First-principles data

Measurements on Au (Fm-3m) find a volume of 16.88 Å³/atom (293 K, diffraction). Within PW91, body-centered cubic Au is found to have a volume of 18.1 Å³ per atom. Within DFT (PBE), Sn₂Hg₃Se₂Te₃ in I4mm, #107 (at 2 GPa) is found to have a volume of 27.6 Å³ per atom. InTlNP in R3m, #160 (at 3 GPa) was studied in PET-MAD-S 1.6 (machine-learned potential), where its volume equals 20.4 Å³ per atom. When unstrained NbN (P63/mmc) is measured, the volume is 10.55 Å³/atom (diffraction). Within DFT (r2SCAN), delta′-NbN (+1.6% biaxial strain in the (0001) plane) is found to have a volume of 10.9 Å³ per atom.